First-principles data

| Compound | Space group | Case | measured | Functional | Remark | Result |
|---|---|---|---|---|---|---|
| post-perovskite MgGeO3 | Cmcm | +1% biaxial strain in the (001) plane | - | DFT (PBEsol) | - | E(ε) − E(0) 2.204 meV/atom; average of the two in-plane principal stresses (tension taken as positive) 4.046 GPa |
| Ti₅Pb₃ | P6₃/mcm | ε_[0001] = +1.2%, uniaxial | - | PET-OMat-S (machine-learned potential) | - | E(ε) − E(0) 1.343 meV/atom; uniaxial stress σ (positive in tension) 1.810 GPa |
| ordered Ta₀.₆₂₅Nb₀.₃₇₅ | Im3̄m | - | - | DFT (r2SCAN) | doubtful | DOS within ~0.2 eV of EF 1.403 states/eV per atom |
| Zr₄P₃O | Cmmm | - | - | SOGGA | - | formation energy from the elements -1.58 eV atom⁻¹ |
| rock-salt CsF | Fm-3m | - | volume = 27.11 Å³/atom (diffraction) | DFT-LDA | - | V/N 24.4 Å3/atom |
| Mg2GdAu | I4/mmm | - | - | hybrid DFT (HSE06) | - | DOS within ~0.4 eV of EF 0.285 states/eV per atom; Hill-averaged shear modulus GH 28.28 GPa; VRH Young's modulus 73.62 GPa; highest zone-center phonon frequency of the computed cell 262.0 cm^-1; highest spin magnetic moment among all atomic sites 7.324 μ_B; Poisson's ratio from the Hill-averaged bulk and shear moduli 0.301 |
| Zr₇Ni₆ | R3̄m | - | - | EAM (force field) | - | V/N 16.1 Å3/atom |
| Cs₄IrS₄ | C2/m | uniaxial strain ∥ [100]: +3%, transverse dimensions constant | - | r2SCAN+D3(BJ) | not the ground state | highest spin magnetic moment among all atomic sites 1.381 μ_B; E(ε) − E(0) 3.286 meV/atom; uniaxial stress σ (positive in tension) 0.970 GPa |